| compound | space group | case | method | result | experimental value |
|---|---|---|---|---|---|
| Ti<sub>4</sub>NbCN<sub>4</sub> | P6<sub>3</sub>mc, #186 | - | isotropic Eliashberg theory in r2SCAN | superconducting temperature by isotropic Eliashberg theory 13.9 K | - |
| δ′-LiAl3 | Pm-3m | - | r²SCAN | bulk modulus 70 GPa | - |
| La₂AsBr₂ | R3̄m | - | r2SCAN, with independent particles | film's extinction coefficient k at 193 nm 1.53; film's refractive index n at 193 nm 2.18 | - |
| Ca<sub>2</sub>Au<sub>5</sub>Zn<sub>5</sub> | Pmmm, #47 | - | the bands' velocities (r2SCAN, with PBEsol's spin-orbit correction) | plasma energy in r2SCAN, with any correction for spin-orbit coupling 5.95 eV | - |
| Rb<sub>2</sub>PbUO<sub>6</sub> | Fm-3m, #225 | - | HSE06 | computed band gap 2.97 eV | - |
| Na<sub>8</sub>LiSr(CN<sub>2</sub>)<sub>5</sub>(N<sub>3</sub>) | P4/mmm, #123 | - | r²SCAN | net moment 0.00 μB per atom | - |
| NbSi<sub>2</sub>N<sub>4</sub> | P6<sub>3</sub>/mmc, #194 | - | r²SCAN | largest atomic moment 0.37 μB; magnetisation 0.00 T; lead of parallel spins over the best other order -4 meV per magnetic atom | - |
| B2 CuBe | - | spin-orbit: if heavy | phonons alone in r2SCAN, at 300 K | phonon-limited resistivity at 300 K 3.89 μΩ cm; mean free path of electrons at 300 K in r2SCAN, with any correction for spin-orbit coupling 17.0 nm | - |
| TaWCN | Pmm2, #25 | spin-orbit: if heavy | Ziman's formula (on r2SCAN's electron-phonon coupling, with PBEsol's spin-orbit correction) | rise of the phonon-limited resistivity with temperature at 300 K 0.487 % per K | - |
| AgGe<sub>2</sub>SbTe<sub>4</sub> | R-3m, #166 | temperature: 600, bands: hse06, doping: 21 | r2SCAN's bands fitted to HSE06's (with spin-orbit coupling) | band gap of the bands used, in HSE06 with spin-orbit coupling, negative for an overlap 0.23 eV | - |
| Gd<sub>3</sub>YO<sub>6</sub> | Ia-3, #206 | - | r²SCAN | net moment 0.00 μB per atom | - |
| Mg2CrTi2O8 | P21/c | - | r2SCAN+U with the gap of HSE06, with independent particles | film's extinction coefficient k at 193 nm 1.31; film's refractive index n at 193 nm 2.13 | - |
| Rb<sub>2</sub>KBa<sub>2</sub>W<sub>2</sub>O<sub>8</sub>(AsO<sub>4</sub>) | P-1, #2 | - | r2SCAN0 | static permittivity 6.7 | - |
| Sr<sub>2</sub>Ti<sub>2</sub>O<sub>5</sub> | P4/mmm, #123 | - | r²SCAN | density 4.90 g/cm³; energy above competing phases 33 meV/atom; cohesive energy 6.22 eV/atom; states at Fermi level 0.27 per eV per atom | - |
| wakefieldite (yttrium orthovanadate) | - | - | r²SCAN | lowest optical vibration 93 cm⁻¹; width of negative permittivity between 770 and 1250 cm⁻¹ 119 cm⁻¹ | - |
| YHfPd6 | Fm-3m | spin-orbit: if heavy | the Boltzmann equation for a metal (r2SCAN, scaled by Ziman's formula, with PBEsol's spin-orbit correction) | phonon-limited resistivity at 77 K by Ziman's formula in r2SCAN, with any correction for spin-orbit coupling 0.91 μΩ cm | - |
| PbSn<sub>2</sub>PoTe<sub>2</sub> | P3m1, #156 | - | HSE06 | computed band gap 0.43 eV | - |
| BaCu2Ge2O7 | Pnma | temperature: 300 | r2SCAN+U | share of the heat-carrying phonons' scattering that is by four-phonon collisions at 300 K by the Boltzmann equation in r2SCAN+U 9.2 %; free path beyond which half of the heat is carried at 300 K by the Boltzmann equation in r2SCAN+U 27.2 nm | - |
| (010) MgZnSe<sub>4</sub> surface | P2<sub>1</sub>/c, #14 | - | r2SCAN+rVV10 | ionization potential 5.41 eV | - |
| MgZn<sub>7</sub>O<sub>8</sub> | Cm, #8 | - | HSE06 | computed band gap 2.82 eV | - |
| fcc copper | - | - | first-order quasi-harmonic phonons in HSE06 (with r2SCAN's k-mesh correction) | volume at 300 K with vibrations by HSE06 12.20 Å³ per atom; share of the positive part of the expansion at 300 K that modes with a negative Grüneisen parameter cancel, by HSE06 0.00 % | volume 11.83 Å³/atom (diffraction) |
| Gd<sub>3</sub>O<sub>3</sub>N | I4<sub>1</sub>32, #214 | - | r²SCAN | bulk modulus 107 GPa | - |
| SrSe<sub>2</sub> | P6<sub>3</sub>/mmc, #194 | - | optB86b-vdW | density 3.88 g/cm³; energy above competing phases 242 meV/atom | - |
| NaCoPdO<sub>4</sub> | Imma, #74 | - | r²SCAN | volume 11.0 Å³ per atom | - |